Simulation summary

Within HSE06, a trigonal SrRuFeO6(11-20) slab (space group P312, trigonal) (10.1 Å thick layer) is found to have a computed band gap of 1.81 eV.
hexagonal KMo3Te3 (space group P63/m, hexagonal) was studied in GGA-PBEsol, where its computed band gap equals 0.00 eV.
A two-dimensional crystal of monoclinic MnGeCl4 (space group C2/m, monoclinic) (layer number N = 1) was studied in r2SCAN+rVV10, where its computed band gap equals 3.28 eV.
The (010) surface of Y3GaSe2 (space group Immm) (14.4 Å film) was studied in HSE06, where its computed band gap equals 0.00 eV.
Within HSE06, a rhombohedral MgCd3S2Se2(11-20) slab (space group R3m, rhombohedral) (4.2 Å thick layer) is found to have a computed band gap of 3.20 eV.
Within HSE06, In3GaAl4SbAs7 (space group Pm) is found to have a computed band gap of 0.71 eV.
The (110) surface of HfZr5In4 (space group P4/mmm) (6.6 Å film) was studied in HISS, where its computed band gap equals 0.00 eV.
orthorhombic digallium pentatelluride (space group Cmc21, orthorhombic) was studied in HSE06+D3, where its computed band gap equals 1.31 eV. Experiment gives Ga2Te5 (I4/m) a smallest direct gap of 1.36 eV (film, optical absorption corrected for scattering).
The (110) surface of MoCu (space group P4/mmm) (9.1 Å film) was studied in MS1, where its computed band gap equals 0.00 eV.
Within HISS, a tetragonal ZrIr2(001) slab (space group I41/amd, tetragonal) (18.5 Å thick layer) is found to have a computed band gap of 0.00 eV. Experimentally, bulk ZrIr2 (Laves, Fd-3m) has a band gap of 0 eV (a metal, no gap).
an orthorhombic NbCoB2(010) slab (space group Pnma, orthorhombic) (7.9 Å thick layer) was studied in HISS, where its computed band gap equals 0.00 eV.
Within PBEsol+U, the (100) surface of PbFCl-type CeOCl (space group P4/nmm) (4.0 Å film) is found to have a computed band gap of 3.26 eV. Experiment gives bulk CeOCl (P4/nmm) a band gap of 3.05 eV (optical).
The (100) surface of Co5NiAl6 (space group P2/m) (18.0 Å film) was studied in GGA-PBEsol, where its computed band gap equals 0.00 eV.
a rhombohedral Sc4Pt2AgZn(11-20) slab (space group R-3m, rhombohedral) (9.3 Å thick layer) was studied in HISS, where its computed band gap equals 0.00 eV.
Within GGA-PBEsol, a monoclinic Ba2SbSnP(100) slab (space group P21/m, monoclinic) (7.4 Å thick layer) is found to have a computed band gap of 0.30 eV.
Within HISS, RhAsS (space group Pmn21) is found to have a computed band gap of 1.30 eV. When RhAsS (phase not stated) is measured, the band gap is 1.2 eV.